How well do first-principles methods describe C10H4N2S2 (P-1)?

Volume. Calculations give 12.93 Å³/atom with HSE06+D3, 12.48 Å³/atom with HSE06+D3(BJ), 12.3 Å³/atom with rVV10, 12.32 Å³/atom with r²SCAN+D3(BJ), 11.01 Å³/atom with LDA, 11.67 Å³/atom with PET-OMAD-S+D3(BJ) (machine-learned potential) and 12.2 Å³/atom with r²SCAN+rVV10. Measurements give 12.78 Å³/atom (173 K, diffraction).